Simulation summary

Task: estimate the GFN1-xTB (tight binding) result for NaLiAg6I8 (space group F-43m).
Answer: cell volume per atom 35.7 Å3/atom

Q: What does r2SCAN give for ordered Sc0.5Al0.5N (space group P4/mmm)?
A: The cell volume per atom is 10.1 Å3/atom.

Q: What does PBEsol give for GaAlNP (space group Cm)?
A: The cell volume per atom is 15.0 Å3/atom.

Task: estimate the PBEsol result for HfC (space group Immm).
Answer: cell volume per atom 12.2 Å3/atom

Q: What does PBEsol give for SnSi5 (space group Imm2)?
A: The cell volume per atom is 22.1 Å3/atom.

Task: estimate the LDA result for TaWC2 (space group P-6m2).
Answer: cell volume per atom 10.7 Å3/atom

Q: What does PBE+D3(BJ) give for cubic SrSnO3 (space group Pm-3m)?
A: The cell volume per atom is 13.9 Å3/atom.
Experiment gives SrSnO3 (Pnma) a volume of 13.07 Å³/atom (diffraction).

Q: What does PET-OMat-S (machine-learned potential) give for wurtzite ZnTe (space group P63mc)?
A: The cell volume per atom is 29.6 Å3/atom.
As measured, it has a volume of 27.59 Å³/atom (diffraction).

Q: What does PBEsol give for fcc La (space group Fm-3m)?
A: The cell volume per atom is 34.1 Å3/atom.
In experiments on it, the volume is 37.13 Å³/atom (diffraction).

Task: estimate the MACE-MPA-0 (machine-learned potential) result for WGeSi (space group Cm).
Answer: cell volume per atom 14.4 Å3/atom

Q: What does r2SCAN give for ordered Si0.125Ge0.875 (space group Cm)?
A: The cell volume per atom is 22.4 Å3/atom.

Q: What does r2SCAN give for InGaAl2Sb4 (space group I-42m)?
A: The cell volume per atom is 30.7 Å3/atom.

Task: estimate the SevenNet-l3i5 (machine-learned potential) result for ordered In0.5Al1.5O3 (space group R3).
Answer: cell volume per atom 9.7 Å3/atom

Task: estimate the PBE result for BaPbHf2O6 (space group P4/mmm).
Answer: cell volume per atom 14.5 Å3/atom

Task: estimate the SevenNet-0 (machine-learned potential) result for Sr2TiNbO6 (space group P4/mmm).
Answer: cell volume per atom 13.0 Å3/atom

Q: What does GFN1-xTB (tight binding) give for Ge2Sn3Si3 (space group R3m)?
A: The cell volume per atom is 26.4 Å3/atom.

Task: estimate the GFN1-xTB (tight binding) result for In6P3SbAs2 (space group P31m).
Answer: cell volume per atom 28.1 Å3/atom

Q: What does SevenNet-l3i5 (machine-learned potential) give for ordered SnSe1.25S0.75 (space group Cm)?
A: The cell volume per atom is 27.0 Å3/atom.

Q: What does EAM (force field) give for hcp Al?
A: The cell volume per atom is 16.8 Å3/atom.
In experiments on Al (Fm-3m), the volume is 16.41 Å³/atom (diffraction).

Task: estimate the SevenNet-l3i5 (machine-learned potential) result for ordered Mg0.75Zn0.25O (space group C2/m).
Answer: cell volume per atom 9.8 Å3/atom

Q: What does r2SCAN+rVV10 give for orthorhombic BaCl2 (space group Pnma)?
A: The cell volume per atom is 28.9 Å3/atom.
In experiments on it, the volume is 29.24 Å³/atom (diffraction).

Task: estimate the PBEsol result for Cs2BrCl (space group P4/mmm).
Answer: cell volume per atom 36.0 Å3/atom

Q: What does PBEsol give for ordered Ge0.5Si0.5O2 (space group Pmmm)?
A: The cell volume per atom is 8.6 Å3/atom.

Task: estimate the PBEsol result for MgCd2ZnHg2O6 (space group Cm).
Answer: cell volume per atom 15.0 Å3/atom

Task: estimate the PBEsol result for InGaO3 (space group R-3).
Answer: cell volume per atom 11.1 Å3/atom
As measured, InGaO3 (P63/mmc) has a volume of 11.42 Å³/atom (diffraction).

Q: What does PBE give for TaW (space group Cmmm)?
A: The cell volume per atom is 17.0 Å3/atom.

Task: estimate the PBEsol result for luzonite-type In0.75Ga0.25As (space group P-43m).
Answer: cell volume per atom 26.8 Å3/atom

Q: What does LDA give for Sc3Ga5BAl3N12 (space group P31m)?
A: The cell volume per atom is 11.0 Å3/atom.

Q: What does BLYP give for CsRbPtI6 (space group F-43m)?
A: The cell volume per atom is 44.8 Å3/atom.

Q: What does Stillinger-Weber (force field) give for sphalerite-type CdTe?
A: The cell volume per atom is 34.0 Å3/atom.
As measured, it has a volume of 34.01 Å³/atom (diffraction).

Q: What does Stillinger-Weber (force field) give for Zn3STe2 (space group P3m1)?
A: The cell volume per atom is 25.5 Å3/atom.

Q: What does PBE+D3(BJ) give for As2S3 (space group P-1)?
A: The cell volume per atom is 23.6 Å3/atom.
As measured, As2S3 (P-1) has a volume of 24.42 Å³/atom (diffraction).